Calculated properties

GGA-PBEsol predicts that intermetallic CuInSn6 (R-3, #148) (-1.2% strain applied along the [1-100] axis) has a volume of 25.1 Å3/atom.
N12 gives intermetallic YZnAl (Imm2, #44) a volume of 20.1 Å3/atom.
rSCAN gives lead cobalt niobium oxide (Pb2CoNbO6) (Fm-3m, #225) (remark: doubtful: the cells may be in different spin or electronic states, so their differences needn't come from the stated change) a volume of 12.0 Å3/atom.
GGA-PBEsol gives intermetallic Mg2HfAu2Ga2 (R-3m, #166) a volume of 18.3 Å3/atom.
r²SCAN predicts that intermetallic RePd5 (Cmmm, #65) ((001) in-plane biaxial strain of -2.4%) has a volume of 14.4 Å3/atom.
PET-OMAD-S+D3(BJ) (machine-learned potential) gives α-tetrathiafulvalene (C6H4S4) (P21/c) a volume of 12.3 Å3/atom. In the lab, it shows a volume of 13.85 Å³/atom (98 K, diffraction).
PET-OMAD-S (machine-learned potential) predicts that SnPTe3 (Pm) (Pm order with 50% unlike pairs) has a volume of 28.5 Å3/atom.
r²SCAN gives TaHfW4 (C2/m) a volume of 17.0 Å3/atom.
GGA-PBEsol gives intermetallic RhSn (Pnma, #62) ((100) in-plane biaxial strain of -1.2%) a volume of 18.1 Å3/atom. Measurements on unstrained RhSn (P213) find a volume of 16.90 Å³/atom (diffraction).
MACE-MPA-0 (machine-learned potential) predicts that Pb4Te3Se (Pm-3m) has a volume of 34.3 Å3/atom.
r²SCAN predicts that silver tin indium telluride (AgSn2InTe4) (P2/m, #10) has a volume of 29.5 Å3/atom.
GGA-PBEsol gives rhombohedral KNbO3 a volume of 12.8 Å3/atom. In experiments on KNbO3 (P4mm), the volume is 12.98 Å³/atom (diffraction).
PET-OMAD-S (machine-learned potential) gives silver zinc telluride (AgZnTe2) (Aem2, #39) a volume of 29.0 Å3/atom.
r²SCAN predicts that cubic Hf3N4 (I-43d, #220) (-1.2% strain applied along the [111] axis) has a volume of 10.7 Å3/atom. In the lab, unstrained Hf3N4 (I-43d) shows a volume of 10.75 Å³/atom (diffraction).
SCAN gives Al3B2InN6 (P3m1, #156) (under an applied pressure of 10 GPa) a volume of 9.3 Å3/atom.
rev-vdW-DF2 predicts that N9Sb (R-3, #148) (under an applied pressure of 2 GPa) has a volume of 13.1 Å3/atom.